Within DFT-r2SCAN, ruthenium phosphide (RuP₃) (Im-3) is found to have a theoretical density of 4.97 g/cc, an energy relative to competing phases of 172 meV per atom, an E_coh of 4.55 eV/atom and a total DOS at the Fermi energy of 0.69 per eV per atom.

ordered AlAs₀.₅P₀.₅ (P-4m2) was studied in r2SCANh (remark: without LO-TO splitting), where its highest-frequency Γ mode without LO–TO splitting equals 422 cm-1.

Within DFT-r2SCAN, Mn₈GeSbTe₄ (Cmmm) is found to have a volume of 26.0 Å³/atom.

Experiment gives Ni2P2O7 (P21/c) a volume of 10.71 Å³/atom (diffraction). Within r2SCAN+U, dinickel diphosphate (Fdd2) is found to have a volume of 10.7 Å³/atom.